First-principles data

open-framework elemental silicon (Si24) [Cmcm] by DFT-PBE -> computed Eg^dir 0.594 eV [observed: smallest direct gap 1.51 eV (single crystal, optical absorption)]
Sn3PO4F3 [R3] by PBE0@PBE -> computed Eg 5.5 eV [observed: optical gap 4.31 eV (at room temperature, by diffuse reflectance, on a powder)]
V4Ni3AgO12 [C2/m] by PBE+U -> V/N 10 Å^3/atom
In4PSb3 [P3m1] by DFT-r2SCAN -> electronic density of states near the Fermi level (within about 0.2 eV) 0.035 states/eV per atom